DFT results

NiWO4 (P2/c), spins alternating (001) planes by HSE06 -> maximum site-projected spin moment 1.725 Bohr magnetons; vs observed: NiWO4 (P2/c): ordered moment 2.25 μB (for Ni, by neutron diffraction, on a single crystal)
Mo3Mn3C (Fd-3m) by PBE -> maximum site-projected spin moment 0.730 Bohr magnetons
tetragonal FeO3Sb (P4mm) by vdW-DF-cx -> maximum site-projected spin moment 3.707 Bohr magnetons
tetragonal CdF4Ni (I4/mcm) by r²SCAN -> maximum site-projected spin moment 1.770 Bohr magnetons
hexagonal Co2F9Rb3 (P63/mmc) by PBE+U -> maximum site-projected spin moment 3.230 Bohr magnetons
Li2MgNiF7 (Imma) by r²SCAN -> maximum site-projected spin moment 0.910 Bohr magnetons
Sr3ScVO6 (C2/c) by PBE+U -> maximum site-projected spin moment 1.810 Bohr magnetons
hexagonal Ba3CrIr2O9 (P63/mmc) by r²SCAN -> maximum site-projected spin moment 2.710 Bohr magnetons
hexagonal CrNb3S6 (P6322), alternating spin-up and spin-down (0001) planes by SCAN -> maximum site-projected spin moment 2.766 Bohr magnetons
Na2Cu2TeO6 (C2/m) by r²SCAN -> maximum site-projected spin moment 0.650 Bohr magnetons
rhombohedral CoNiRu2 (R-3m) by PBEsol (remark: doubtful) -> maximum site-projected spin moment 1.000 Bohr magnetons
YGdO3 (P3m1) by PBE -> maximum site-projected spin moment 6.879 Bohr magnetons
trigonal ordered In0.5Ga0.5FeO3 (P-3m1), ferromagnetic by PBE+U -> maximum site-projected spin moment 4.196 Bohr magnetons
hexagonal manganese selenide (MnSe) (P63/mmc), +0.5% (10-10) biaxial strain by PBE -> maximum site-projected spin moment 3.899 Bohr magnetons
tetragonal FO4Sr3V (I4/mcm) by PBE+U -> maximum site-projected spin moment 1.820 Bohr magnetons
monoclinic Cs4FeO5Sb (Cm) by r²SCAN -> maximum site-projected spin moment 3.860 Bohr magnetons